formula, symmetry, system, functional, remark, result, experimental value
Au3Pd, Pmm2, -, PET-OMat-S (machine-learned potential), -, enthalpy of formation -0.07 eV/atom, "Au3Pd (alloy, Fm-3m): formation enthalpy = -32 kJ/mol, or -0.082 eV/atom (298 K, direct reaction calorimetry)"
wurtzite BP, P63mc, -0.8% uniaxial strain along [11-20], PET-OMat-S (machine-learned potential), -, strain energy Es 0.912 meV per atom; longitudinal stress in uniaxial tension (+) or compression (−) -3.051 GPa, -
GaMoNbSc, P4mm, -, PBEsol, -, Debye temperature (elastic) 352.5 K, -
RbMg4As3, P4/mmm, -, PET-OMat-S (machine-learned potential), -, C44 5.86 GPa; isotropic Poisson ratio (VRH) 0.245, -
TiCuAl4, Cmmm, -, r²SCAN+SOC, -, N(E) within ~0.2 eV of EF 0.454 states/eV per atom, -
Ga3Co4Mn, R-3m, biaxially strained by -2.4% in the (0001) plane, HSE06, -, calculated E_gap 0.00 eV, -
GaAuLa, Imm2, -, HSE06, doubtful: it includes the strain energy of another functional's geometry, enthalpy of formation -0.89 eV/atom, -
GaCoLa2Sb, P4/mmm, -, PBEsol, without LO-TO splitting, top zone-centre optical mode 365 1/cm, -
AuRb2As, Cmcm, -, LDA, -, K0 28 GPa, -
CoKSe2, R3m, -, PBEsol, -, calculated Eg (direct) 0.642 eV, -
SnTi2O6, P-31m, -, PBEsol, -, conduction-band effective mass 0.77 mₑ, -
InY3N, Pm-3m, biaxially strained by +1.5% in the (001) plane, HSE06, -, lowest optical phonon frequency at Γ (imaginary shown as negative) 108.4 1/cm, -
Hg6MgSe5Te2, R3m, biaxially strained by -0.8% in the (0001) plane, PBEsol, -, strain energy Es 0.967 meV per atom; mean biaxial stress (tension positive) -0.644 GPa, -
ullmannite-type BiIrS, -, -, HSE06, -, calculated E_gap 1.47 eV, -
CdBaO2, R-3m, -, LAK, -, calculated Eg (direct) 2.701 eV, -
VPSe, Immm, -, PBEsol, -, enthalpy of formation -0.66 eV/atom, -
AuRh, P4/mmm, -, LDA, -, total magnetic moment per atom 0.00 μ_B/atom, -
HfRu2Al, R-3m, -, PBEsol, -, volume per atom 14.9 Å3/atom, -
IrLa2Ca, R3m, -, r2SCAN, without LO-TO splitting, top zone-centre optical mode 134 1/cm, -
ordered GeS0.75Se0.75Te0.5, P3m1, in the Sn4S3Se3Te2 lattice, rVV10, -, calculated E_gap 0.00 eV, -
In3CoNi2, Cmmm, -, optB88-vdW, -, enthalpy of formation -0.10 eV/atom, -
LaYCuZn, F-43m, on the lattice of LaYAgZn, PBEsol, -, e-ph coupling constant 0.848; average distance an electron travels between collisions at 300 K 2.110 nm, -
NbTl2NaSe4, I-42m, -, PET-MAD-S 1.6 (machine-learned potential), without LO-TO splitting, top zone-centre optical mode 306 1/cm, -
BVO4, I41/amd, in the BTaO4 lattice, DD-RSH-CAM, -, calculated Eg (direct) 2.409 eV, -